Calculated properties

monoclinic InSnI₃ (1 1 0) surface [C2/m, no. 12], 8.6 Å film by LDA → ionization potential 5.8 eV
Bi2STeI2, neutral Bi vacancy (next to 3 I, 2 S and 1 Te) in a sheet, 36-atom cell by r2SCAN (remark: doubtful) → ionization potential 5.9 eV
rhombohedral Cs₅CuBi₂ [R3̄m, no. 166], neutral point defect Bi_Cu, 32-atom cell, from the pure elements by PBEsol (remark: doubtful) → formation energy 0.2 eV
orthorhombic GaBN₂ [Amm2, no. 38] by LDA (remark: doubtful: it includes the strain energy of another functional's geometry) → formation energy -0.9 eV per atom
tetragonal Mo₃Cr₄ (1 1 0) surface [I4/mmm, no. 139], 8.4 Å film by PBEsol → density of states within about 0.2 eV of the Fermi level 0.991 states/eV per atom
rhombohedral In₂AuCoSb₂ (112̄0) surface [R3̄m, no. 166], 4.4 Å film by PBEsol → density of states within about 0.2 eV of the Fermi level 0.563 states/eV per atom
monoclinic Ga₇P₅Sb₂ [Cm, no. 8], point defect Zn_Ga (site 3 of 7), 1 in 21 by r2SCAN+rVV10 → computed gap between filled and empty levels 0.000 eV
trigonal LaZrNi₂Ge₂ [P3̄m1, no. 164] by rev-vdW-DF2 (remark: doubtful: it includes the strain energy of another functional's geometry) → formation energy -0.8 eV per atom
trigonal Pb₄Sn₂SeTe₅ [P3m1, no. 156], point defect Sb_Sn (next to 3 Se and 3 Te), 1 in 6 by LDA → computed widest gap near the Fermi level 0.404 eV, computed gap between filled and empty levels 0.000 eV
Ta4Mo3 [I4/mmm], Zr substituting for Ta (14-fold site), 1 in 20 by r2SCAN → substitution energy 0.7 eV
triclinic ordered PtSe₁.₆Te₀.₄ [P1̄, no. 2] by rev-vdW-DF2 → density of states within about 0.4 eV of the Fermi level 0.303 states/eV per atom
CrMnAl2 [P4mm], (110) surface, 10.2 Å film by r2SCAN+rVV10 → computed band gap 0.0 eV
InPd₄Sb₃, (010)-oriented film, about 11 Å thick (on the ordered crystal's own axes) by HISS+SOC (remark: doubtful: the cells may differ in a second way, such as a distortion that only some of them made, so their differences needn't come from the stated change) → density of states within about 0.2 eV of the Fermi level 0.471 states/eV per atom
Mo3Cr [Pm-3n], Mn substituting for Cr, 1 in 8 by MACE-MPA-0 (machine-learned potential) → substitution energy -0.4 eV
orthorhombic Sr₂HgP₂ [Cmc2₁, no. 36], point defect As_P (8-fold site), 1 in 12 by r2SCAN+SOC (remark: doubtful: it includes the strain energy of another functional's geometry) → substitution energy -0.2 eV
tetragonal Pd₄AuCu₃ [P4/mmm, no. 123] by PBEsol → lattice constant a 3.857 Å, lattice constant c 7.384 Å
rhombohedral CoNiCu₃ [R3m, no. 160] by SOGGA → density of states within about 0.2 eV of the Fermi level 0.810 states/eV per atom, spin polarisation near the Fermi level -40.37 %, largest spin moment on one atom 1.588 μB
MgHfBi [I4/mmm], Cd substituting for Mg, 25% Cd by PBEsol → density of states within about 0.4 eV of the Fermi level 0.441 states/eV per atom
monoclinic PtBr₂I₂ [C2/m, no. 12] by HSE06+D3(BJ) → computed widest gap near the Fermi level 0.915 eV, computed gap between filled and empty levels 0.915 eV
In6P2As3Sb [Pmm2] by PBEsol → shear modulus (Hill average) 27.04 GPa, Young's modulus (Hill average) 69.90 GPa, Poisson's ratio (Hill average) 0.292, Vickers hardness (empirical estimate) 4.084 GPa, longitudinal speed of sound in a polycrystal 4.140 km/s, transverse speed of sound in a polycrystal 2.242 km/s
AgGaO2 [Pna21], Cd substituting for Ga, 1 in 8 by BEEF-vdW (remark: doubtful: it includes the strain energy of another functional's geometry) → substitution energy 3.6 eV
cubic uranium nitride by HSE06 (remark: doubtful) → volume 14 Å³ per atom [experiment: volume 14.56 Å³/atom (diffraction)]
orthorhombic B₄P₂AsSb [Pmm2, no. 25] by r2SCAN → lattice constant a 3.370 Å, lattice constant b 6.744 Å, lattice constant c 4.794 Å
monoclinic Nb₆C₅ [C2/m, no. 12], point defect Bi_Nb (site 2 of 2), 1 in 18 by PET-MAD-S 1.6 (machine-learned potential) → substitution energy 7.2 eV